Calculated properties

Task: estimate the PET-OMAD-S (machine-learned potential) result for the (100) facet of AlGaN2 [#29] (8.2-Å-thick slab).
Answer: surface energy σ 1.95 J/m²

Task: estimate the PBE+D4 result for the (11-20) surface of Ga2NP [R3m] (3.5 Å film) (remark: doubtful: it includes the strain energy of another functional's geometry).
Answer: surface energy σ 0.73 J/m²

Task: estimate the PET-MAD-S 1.6 (machine-learned potential) result for Sn2Si2Ge3C [#8].
Answer: average volume per atom 21.5 Å³/atom

Q: What does PET-OMat-S+D3(BJ) (machine-learned potential) give for InGaSe3 [#160] (remark: without LO-TO splitting)?
A: The highest Γ-point phonon frequency is 281 1/cm.

Task: estimate the DFT-r2SCAN result for the (100) facet of TaW [#12] (6.4-Å-thick slab).
Answer: E_vac − EF 4.00 eV

Task: estimate the TPSS result for a Pb-on-Al substitution in ZrTaAlC [#164] (dopant: Pb, 25%).
Answer: electronic DOS in a window of about ±0.4 eV centered on the Fermi energy 0.391 states/eV per atom

Task: estimate the DFT-PBEsol result for delta-tungsten mononitride.
Answer: average volume per atom 10.1 Å³/atom
As measured, WN (P-6m2) has a volume of 10.23 Å³/atom (diffraction).

Q: What does WC give for Se substituting for Cl (site 2 of 4) in BaMgF2Cl2 [Cm] (1 in 8) (remark: doubtful: it includes the strain energy of another functional's geometry)?
A: The substitution energy E_sub is 3.09 eV.

Task: estimate the DFT-PBEsol result for Ca3SnTe4 [Pm-3m].
Answer: hole effective mass (harmonic mean over directions) 0.052 m_0, polycrystalline shear modulus in the Voigt-Reuss-Hill approximation 23.99 GPa, E_Hill 60.32 GPa, highest Gamma-point phonon wavenumber of the calculated cell 169.2 1/cm, Poisson's ratio (Voigt–Reuss–Hill average) 0.257 and longitudinal sound velocity vl (polycrystalline) 3.853 km/s

Task: estimate the DFT-r2SCAN result for CdMgMoWO8 [#3] (remark: doubtful).
Answer: hole effective mass (harmonic mean over directions) 2.474 m_0

Task: estimate the DFT-r2SCAN result for HfZr3O8 [#121] (remark: doubtful).
Answer: hole effective mass (harmonic mean over directions) 1.556 m_0

Q: What does SCAN give for the (010) facet of magnesium germanium arsenide [#33] (12.6-Å-thick slab) (remark: doubtful: it includes the strain energy of another functional's geometry)?
A: The surface energy σ is 0.58 J/m².

Q: What does DFT-r2SCAN give for a neutral Ge vacancy (next to 2 S and 1 Se) in a sheet of Ge2SSe (36-atom cell)?
A: The calculated widest band gap in the vicinity of the Fermi level is 1.151 eV and the calculated HOMO-LUMO energy gap ΔEHL is 0.000 eV.

Task: estimate the DFT-PBEsol result for the (111) facet of gold (11.8-Å-thick slab) (remark: doubtful).
Answer: E_vac − EF 5.24 eV
In the lab, the (111) surface of Au (Fm-3m) shows a work function of 5.31 eV (fcc, (111) face).

Task: estimate the DFT-PBE result for hexagonal dinickel phosphide.
Answer: electronic DOS in a window of about ±0.4 eV centered on the Fermi energy 0.558 states/eV per atom

Q: What does DFT-PBEsol give for the neutral Nb vacancy in niobium disilicide [#153] (Nb-rich limit, 27-atom supercell)?
A: The defect formation energy is 4.12 eV.

Task: estimate the DFT-PBE result for the (110) facet of PdNiSi2 [#26] (8.8-Å-thick slab).
Answer: E_vac − EF 4.68 eV

Task: estimate the PET-OMat-S (machine-learned potential) result for the (11-20) facet of InAl3N4 [#156] (8.0-Å-thick slab).
Answer: surface energy σ 1.63 J/m²

Task: estimate the DFT-PBE result for pyrite-type palladium diselenide (remark: doubtful: it includes the strain energy of another functional's geometry).
Answer: enthalpy of formation -0.24 eV per atom

Q: What does PBE+D4 give for the (110) facet of rock-salt barium oxide (11.9-Å-thick slab)?
A: The ionization potential is 2.68 eV.
Experiment gives BaO (Fm-3m) an ionisation energy of 5 eV (photoemission threshold).

Q: What does PBE+D3(BJ) give for a sheet of TlGaS2 [P3m1] (2 layers) (remark: doubtful)?
A: The ionization potential is 6.55 eV.

Task: estimate the r2SCAN+D3(BJ) result for a free-standing 2D crystal of W2MoReS8 [#6] (number of layers: 2).
Answer: energy of cleavage 0.47 J/m²

Q: What does DFT-PBE give for Rb3KHg2O4 [#38]?
A: The me* is 0.78 m_0.

Q: What does DFT-PBEsol give for the (0001) facet of α-titanium (4.6-Å-thick slab)?
A: The surface energy σ is 2.05 J/m².
As measured, Ti (P63/mmc) has a mean surface energy of 1.7 J/m².

Q: What does DFT-PBE give for TiNbSi2 [#71]?
A: The enthalpy of formation is -0.46 eV per atom.

Q: What does DFT-PBEsol give for Ta2TiVSe8 [#12]?
A: The electronic DOS in a window of about ±0.4 eV centered on the Fermi energy is 0.553 states/eV per atom, the spin polarization around the Fermi energy is 29.29 % and the maximum local spin moment is 1.388 μB.

Q: What does WC give for a (100) slab of titanium monosilicide (ca. 7 Å thick)?
A: The calculated band gap Eg is 0.00 eV.

Q: What does r2SCAN+rVV10 give for a free-standing 2D crystal of V2Cl3Br3?
A: The maximum local spin moment is 1.821 μB.

Q: What does DFT-PBEsol give for the (100) facet of Ti2CoAuGe2 [#31] (5.7-Å-thick slab)?
A: The E_vac − EF is 4.71 eV.

Task: estimate the DFT-r2SCAN result for InSn [Pm-3m].
Answer: ρ 7.255 g/cc, mean nearest-neighbor separation 3.262 Å, average distance d_avg from In to the 8 nearest atoms 3.262 Å and average distance d_avg from Sn to the 8 nearest atoms 3.262 Å

Task: estimate the DFT-PBEsol result for Y3AsP2 [Immm].
Answer: average distance d_avg from P to the 6 nearest atoms 2.814 Å

Task: estimate the r2SCAN+rVV10 result for a Sc-on-Hf substitution in Hf2Sn2S7Te [#8] (1 out of 4) (remark: doubtful: it includes the strain energy of another functional's geometry).
Answer: substitution energy E_sub 0.28 eV